Computed values

Formula  Symmetry  Method  Remark  E_form [eV per atom]  expt.
Ru2CuAl  P4/mmm  hybrid DFT (HSE06)  doubtful: it includes the strain energy of another functional's geometry  -0.16  -
Cs4Zn4AsP3  Imm2  DFT (r2SCAN)  -  -0.54  -
CaP2  P2_1/m  AM05  doubtful: it includes the strain energy of another functional's geometry  -0.76  -
TaVSi2  P2/m  PET-OMAD-S (machine-learned potential)  -  -0.32  -
PbSiTe3  P-31m  rVV10  -  -0.14  -
In4S4TeSe  Imm2  hybrid DFT (HSE06)  doubtful: it includes the strain energy of another functional's geometry  -0.61  -
YAuAl2  Cmcm  r²SCAN+SOC  -  -0.77  -
TiNb2Ru2N5  P3m1  DFT-LDA  doubtful: it includes the strain energy of another functional's geometry  -0.72  -
Ir3Ga2Al  P4/mmm  DFT-LDA  -  -0.60  -
Ga2B3P5  Imm2  hybrid DFT (HSE06)  doubtful: it includes the strain energy of another functional's geometry  -0.31  -
BaLaIr2Ge2  P4mm  BEEF-vdW  -  -0.65  -
AgInAu  Ima2  AM05  doubtful: it includes the strain energy of another functional's geometry  -0.09  -
Ti4MoCu3  P4/mmm  OFR2  doubtful: it includes the strain energy of another functional's geometry  -0.10  -
MgCu2GeTe2Se2  Fmm2  DFT (r2SCAN)  -  -0.44  -
NbMo5Ir2  P-4m2  MACE-MPA-0 (machine-learned potential)  -  -0.17  -
CuAu-ordered CuInS2  P-4m2  DFT (r2SCAN)  -  -0.65  CuInS2 (I-42d): formation enthalpy -221.7 kJ/mol
V8Ir  I4/mmm  AM05  doubtful: it includes the strain energy of another functional's geometry  -0.22  -
Mo3C  Immm  DFT (PBEsol)  -  -0.03  -
ordered SnSe0.2Te0.8  R-3m  SevenNet-0 (machine-learned potential)  -  -0.35  -
Cd4HgS3Te2  R3m  PBEsol+D3(BJ)  -  -0.37  -
KMgVO4  Cmcm  DFT (r2SCAN)  -  -2.64  -
ZrPt2Se4Te2  P3m1  optB88-vdW  -  -0.65  -
HgAl2Se2Te2  C2  DFT (PBEsol)  -  -0.50  -
ordered SrSe0.5Te0.5  R-3m  PET-MAD-S 1.6 (machine-learned potential)  -  -2.23  -
Ca3NSb  P6_3/mmc  hybrid DFT (HSE06)  -  -1.08  -
InGa3Sb2As2  R3m  hybrid DFT (HSE06)  -  -0.31  -
Ga4N3P  Cm  DFT (r2SCAN)  -  -0.39  -
Cd2SeTe  R-3m  DFT (r2SCAN)  -  -0.51  -
Cu2MnSnSSe3  Cm  AM05  doubtful: it includes the strain energy of another functional's geometry  -0.28  -
TiGaAl2  I4/mmm  DFT-LDA  -  -0.45  -
Ti2V2GeSi  P4mm  OFR2  doubtful: it includes the strain energy of another functional's geometry  -0.64  -
GaAl3N2As2  Cm  r²SCAN+D3(BJ)  -  -0.64  -